Computed values

r²SCAN+U predicts that Cu5MnF12 (C2/m) has a rate of change of the band gap with pressure of -26.8 meV/GPa, a calculated V(dE_g/dV) of 2.55 eV, a d ln M/d ln V of 0.16 and a K of 95.4 GPa.

r²SCAN+rVV10 predicts that GeS (P4/m) has a rate of change of the band gap with pressure of -289 meV/GPa, a calculated V(dE_g/dV) of 3.94 eV, a calculated change in the smallest direct energy gap per unit volumetric strain of 1.83 eV and a K of 13.6 GPa. Experiment gives GeS (alpha-SnS type, Pnma) a bulk modulus of 40.7 GPa.

r²SCAN gives K3Na4Si3(BF4)F18 (Imm2) a rate of change of the band gap with pressure of 164 meV/GPa, a calculated V(dE_g/dV) of -5.41 eV, a calculated change in the smallest direct energy gap per unit volumetric strain of -5.41 eV and a K of 32.9 GPa.

r²SCAN gives Ag3AuS2 (R32) a rate of change of the band gap with pressure of -25.0 meV/GPa, a calculated V(dE_g/dV) of 1.17 eV, a calculated change in the smallest direct energy gap per unit volumetric strain of -1.01 eV and a K of 46.6 GPa.

r²SCAN gives LiH2AsO4 (Pna21) a rate of change of the band gap with pressure of 45.5 meV/GPa, a calculated V(dE_g/dV) of -1.60 eV, a calculated change in the smallest direct energy gap per unit volumetric strain of -1.60 eV and a K of 35.1 GPa.

r²SCAN predicts that CaSb2O4 (P42/mbc) has a rate of change of the band gap with pressure of 14.9 meV/GPa, a calculated V(dE_g/dV) of -0.60 eV, a calculated change in the smallest direct energy gap per unit volumetric strain of -0.60 eV and a K of 39.9 GPa.

r²SCAN+rVV10 predicts that BaYAgTe2S (Cmcm) has a rate of change of the band gap with pressure of -61.3 meV/GPa, a calculated V(dE_g/dV) of 2.91 eV, a calculated change in the smallest direct energy gap per unit volumetric strain of 2.05 eV and a K of 47.4 GPa.

r²SCAN+U predicts that Ba(VO)2(HSeO3)2(SeO3)2 (P21/c) has a rate of change of the band gap with pressure of -19.3 meV/GPa, a calculated V(dE_g/dV) of 0.82 eV, a calculated change in the smallest direct energy gap per unit volumetric strain of 0.82 eV, a d ln M/d ln V of 0.19 and a K of 42.4 GPa.

r²SCAN gives SrHgAs2O7 (P-1) a rate of change of the band gap with pressure of 24.3 meV/GPa, a calculated V(dE_g/dV) of -1.69 eV, a calculated change in the smallest direct energy gap per unit volumetric strain of -1.67 eV and a K of 69.3 GPa.

r²SCAN gives ZnPtIrO6 (P-31c) a rate of change of the band gap with pressure of -8.8 meV/GPa, a calculated V(dE_g/dV) of 1.23 eV, a calculated change in the smallest direct energy gap per unit volumetric strain of 1.13 eV, a d ln M/d ln V of 0.46 and a K of 139 GPa.

r²SCAN gives NdMo2SbO9 (C2/c) (remark: 4f levels left out) a rate of change of the band gap with pressure of -39.0 meV/GPa, a calculated V(dE_g/dV) of 1.78 eV, a calculated change in the smallest direct energy gap per unit volumetric strain of 1.80 eV and a K of 45.7 GPa.

r²SCAN+U gives FeAsO4 (P3121) a rate of change of the band gap with pressure of 17.5 meV/GPa, a calculated V(dE_g/dV) of -0.42 eV, a calculated change in the smallest direct energy gap per unit volumetric strain of -0.42 eV, a d ln M/d ln V of 0.00 and a K of 24.3 GPa.

r²SCAN+rVV10 gives Cs4LaAc3S8 (R-3m) a rate of change of the band gap with pressure of -39.0 meV/GPa, a calculated V(dE_g/dV) of 1.53 eV and a K of 39.2 GPa.

r²SCAN predicts that AgPt2S4 (P2/m) has a rate of change of the band gap with pressure of 9.5 meV/GPa, a calculated V(dE_g/dV) of -0.87 eV, a calculated change in the smallest direct energy gap per unit volumetric strain of -1.72 eV and a K of 91.4 GPa.

r²SCAN+U gives Na2ZnCoF6 (P21/c) a rate of change of the band gap with pressure of -10.8 meV/GPa, a calculated V(dE_g/dV) of 0.84 eV, a calculated change in the smallest direct energy gap per unit volumetric strain of 0.76 eV, a d ln M/d ln V of -0.01 and a K of 77.7 GPa.

r²SCAN+U predicts that LuCoO3 perovskite (Pnma) has a rate of change of the band gap with pressure of 4.3 meV/GPa, a calculated V(dE_g/dV) of -0.99 eV, a calculated change in the smallest direct energy gap per unit volumetric strain of -0.24 eV and a K of 230 GPa.

r²SCAN gives BaTa2O6 (P-31m) a rate of change of the band gap with pressure of 4.6 meV/GPa, a calculated V(dE_g/dV) of -0.39 eV, a calculated change in the smallest direct energy gap per unit volumetric strain of -1.65 eV and a K of 83.5 GPa.

r²SCAN gives SrLa2SnO6 (R-3) a rate of change of the band gap with pressure of 62.6 meV/GPa, a calculated V(dE_g/dV) of -6.00 eV and a K of 95.8 GPa.

r²SCAN gives Ag2TiTe3O12 (C2/m) a rate of change of the band gap with pressure of 37.9 meV/GPa, a calculated V(dE_g/dV) of -5.02 eV, a calculated change in the smallest direct energy gap per unit volumetric strain of -4.22 eV and a K of 132 GPa.

r²SCAN gives Rb2ThSi3O9 (P63/m) a rate of change of the band gap with pressure of 70.0 meV/GPa, a calculated V(dE_g/dV) of -3.86 eV and a K of 55.1 GPa.

r²SCAN gives Cs2Pb(NO3)2Cl2 (I41/amd) a rate of change of the band gap with pressure of -206 meV/GPa, a calculated V(dE_g/dV) of 4.74 eV, a calculated change in the smallest direct energy gap per unit volumetric strain of 4.10 eV and a K of 23.0 GPa.

r²SCAN gives Ca2TiSn2O8 (C2/m) a rate of change of the band gap with pressure of 27.2 meV/GPa, a calculated V(dE_g/dV) of -3.34 eV and a K of 123 GPa.

r²SCAN+U predicts that SrV4O10 (P-1) has a rate of change of the band gap with pressure of -23.5 meV/GPa, a calculated V(dE_g/dV) of 2.05 eV, a calculated change in the smallest direct energy gap per unit volumetric strain of 1.91 eV, a d ln M/d ln V of -0.02 and a K of 87.3 GPa.

r²SCAN gives Sr3Al4O9 (P-1) a rate of change of the band gap with pressure of 39.3 meV/GPa, a calculated V(dE_g/dV) of -3.53 eV, a calculated change in the smallest direct energy gap per unit volumetric strain of -3.69 eV and a K of 89.8 GPa.

r²SCAN predicts that CrN2 (P-6m2) has a rate of change of the band gap with pressure of 4.1 meV/GPa, a calculated V(dE_g/dV) of -1.36 eV, a calculated change in the smallest direct energy gap per unit volumetric strain of -2.10 eV and a K of 328 GPa. When CrN2 (P63/mmc) is measured, the bulk modulus is 286 GPa (in situ high-pressure X-ray diffraction).

r²SCAN gives MgAl2O4 (Imma) a rate of change of the band gap with pressure of 44.9 meV/GPa, a calculated V(dE_g/dV) of -9.47 eV, a calculated change in the smallest direct energy gap per unit volumetric strain of -9.44 eV and a K of 211 GPa. Measurements on MgAl2O4 (Fd-3m) find a bulk modulus of 196.9 GPa (adiabatic).

r²SCAN gives Ba2OsO6 (Fm-3m) a rate of change of the band gap with pressure of -2.9 meV/GPa, a calculated V(dE_g/dV) of 0.19 eV, a calculated change in the smallest direct energy gap per unit volumetric strain of 0.14 eV and a K of 64.0 GPa.

r²SCAN+rVV10 gives TlAuCl4 (C2/c) a rate of change of the band gap with pressure of -166 meV/GPa, a calculated V(dE_g/dV) of 3.16 eV, a calculated change in the smallest direct energy gap per unit volumetric strain of 3.16 eV and a K of 19.0 GPa.

r²SCAN gives orthorhombic NaClO4 (Cmcm) a rate of change of the band gap with pressure of 109 meV/GPa, a calculated V(dE_g/dV) of -2.82 eV, a calculated change in the smallest direct energy gap per unit volumetric strain of -3.63 eV and a K of 25.9 GPa.

r²SCAN+U gives groatite (NaCaMn2(HPO4)2(PO4)) a rate of change of the band gap with pressure of 3.6 meV/GPa, a calculated V(dE_g/dV) of -0.31 eV, a calculated change in the smallest direct energy gap per unit volumetric strain of -1.07 eV, a d ln M/d ln V of 0.02 and a K of 87.5 GPa.

r²SCAN+rVV10 predicts that CrZr6I12 (R-3) has a rate of change of the band gap with pressure of -41.3 meV/GPa, a calculated V(dE_g/dV) of 0.89 eV, a calculated change in the smallest direct energy gap per unit volumetric strain of 0.69 eV and a K of 21.5 GPa.

r²SCAN+rVV10 gives Ba5In4Te4Se7 (Imm2) a rate of change of the band gap with pressure of 2.8 meV/GPa, a calculated V(dE_g/dV) of -0.09 eV, a calculated change in the smallest direct energy gap per unit volumetric strain of -0.10 eV and a K of 32.6 GPa.